Computed values

With rVV10, we obtain for ZrMoSe3Te in P3m1 (-1% biaxial strain in the (0001) plane) a volume of 24.3 Å³/atom. Calculations on Mg2NiN2 in C2/m (+3% biaxial strain in the (001) plane) with GGA-PBEsol yield a volume of 12.2 Å³/atom. With LDA, we obtain for Mg2Zn2S3Te in P3m1 (at 4 GPa) a volume of 21.1 Å³/atom. In the lab, unstrained SrAl4O7 (C2/c) shows a volume of 13.03 Å³/atom (diffraction). With GGA-PBEsol, we obtain for monoclinic strontium dialuminate (SrAl₄O₇) in C2/c (uniaxial strain ε = -1% along [010]) a volume of 13.0 Å³/atom. Calculations on trigonal SrOsRuO₆ in P312 with HISS yield a volume of 13.6 Å³/atom. With r2SCAN+SOC, we obtain for hexagonal GaZn₅ in P6̄m2 a volume of 15.0 Å³/atom. Calculations on GeSiO4 in Cmmm (+0.8% biaxial strain in the (010) plane) with rigid-ion Morse (force field) yield a volume of 9.0 Å³/atom. Calculations on monoclinic ZrIr₂SSe₅ in Cm with r2SCAN+rVV10 yield a volume of 21.4 Å³/atom. With GGA-PBEsol, we obtain for B4P2AsSb in Pmm2 a volume of 13.5 Å³/atom. Calculations on trigonal SrAg₂Te₂ in P3̄m1 with WC yield a volume of 27.9 Å³/atom. With PBE0-1/3, we obtain for trigonal CsYCdCl₆ in P312 a volume of 35.7 Å³/atom. With HSE, we obtain for tetragonal HfTiNbGa in P4mm a volume of 18.0 Å³/atom. Experimentally, BaBiO2I (Cmcm) has a volume of 24.69 Å³/atom (diffraction). With GGA-PBEsol, we obtain for BaBiO2I in Cmcm a volume of 24.5 Å³/atom. With r²SCAN, we obtain for trigonal CaOsRuO₆ in P312 (remark: doubtful) a volume of 12.8 Å³/atom. With r2SCAN+D3(BJ)-ATM, we obtain for cubic ZnV₂N₄ in Fd3̄m a volume of 9.9 Å³/atom. With r²SCAN, we obtain for trigonal ordered Sn₀.₅Ge₀.₅ in P3m1 (P = 1.5 GPa) a volume of 28.3 Å³/atom. Calculations on tetragonal Al₅P₂AsSb₂ in I4̄m2 with mBEEF yield a volume of 24.2 Å³/atom. In the lab, Al2O3 (R-3c) shows a volume of 8.53 Å³/atom (diffraction). With SCAN, we obtain for rhombohedral aluminum oxide (Al₂O₃) in R3m a volume of 9.0 Å³/atom. Calculations on BaSr3Mg2Sb3As in Cm with HSE yield a volume of 34.1 Å³/atom. Calculations on tetragonal Sc₂TiAlC in P4/mmm with r2SCAN+SOC yield a volume of 16.9 Å³/atom. With GGA-PBEsol, we obtain for cubic NbV₃Fe₄Sb₄ in P4̄3m a volume of 16.0 Å³/atom. When unstrained Ba2BiSbO6 (C2/m) is measured, the volume is 15.54 Å³/atom (diffraction). Calculations on monoclinic Ba₂BiSbO₆ in C2/m (uniaxial strain ε = +3% along [100]) with BLYP+D3 yield a volume of 17.2 Å³/atom. Calculations on cubic ZrIrCoAl in F4̄3m with LDA yield a volume of 14.3 Å³/atom. Calculations on trigonal HfFe₂Pd₉ in P3̄m1 with HISS (remark: not the ground state) yield a volume of 15.0 Å³/atom.